Simulation summary

1. Hf3Ta3BC5 (Cm), Ti substituting for Ta (next to 1 B and 5 C), 16.7% Ti: r2SCAN density of states N(E) averaged over approximately E$_{F}$ ± 0.4 eV 0.228 states/eV per atom
2. Mg2 S3 Te3 Zn4(010) (Cm, #8), 6.2 Å thin film: PBEsol electron affinity χ 3.41 eV
3. Be1 S2 Se1 Zn2 (Imm2, #44): MACE-MPA-0 (machine-learned potential) formation energy from the elements -0.83 eV/atom
4. Al1 N1, nanosheet: PBEsol unit cell dimension a 3.115 Å, mean distance to the closest neighbouring atom 1.799 Å, thickness t measured between outermost atomic centres 0.000 Å, average bond length from N to its 3 closest atoms 1.799 Å
5. BaCd2Sb2 (P-3m1), (10-11) surface, 11.2 Å film: PBEsol ionization potential 3.89 eV
6. CsRbClI (R3m), (11-20) surface, 5.1 Å film: PBEsol electron affinity χ 1.53 eV
7. Al1 As4 Ga2 P2 Sb3 (Cm, #8): r2SCAN (remark: doubtful: it includes the strain energy of another functional's geometry) excess enthalpy over a mechanical mixture of Cm Sb$_{3}$Ga$_{3}$P$_{2}$As$_{4}$ and Cm Sb$_{3}$Al$_{3}$P$_{2}$As$_{4}$ 2.020 meV atom⁻¹
8. clinopyroxene MgGeO$_{3}$(001) (C2/c, #15), 7.7 Å thin film: HSEsol (remark: doubtful: the cells may differ in a second way, such as a distortion that only some of them made, so their differences needn't come from the stated change) theoretical minimum direct energy gap 3.416 eV [experiment: bulk MgGeO3 (Pbca): optical gap = 5.68 eV (polycrystal, 295 K, diffuse reflectance)]
9. Ge1 O4 Zr1 (F222, #22), O-site As (3-fold site), at a (110) biaxial strain of +1.5% (ordered structure's axes), site fraction 1/20: r2SCAN (remark: doubtful) theoretical width of the largest electronic gap close to E$_{F}$ 1.284 eV
10. C2 Ge3 Si3 Sn2(11-20) (R3m, #160), 7.4 Å thin film: LDA workfunction 4.63 eV
11. Al2 N1 P1(11-20) (R3m, #160), 6.9 Å thin film: PET-OMat-S (machine-learned potential) surface energy σ 0.49 J/m²
12. PdSeS (Pca21), neutral S vacancy, 24-atom cell: LDA theoretical HOMO-LUMO energy gap ΔE$_{HL}$ 0.000 eV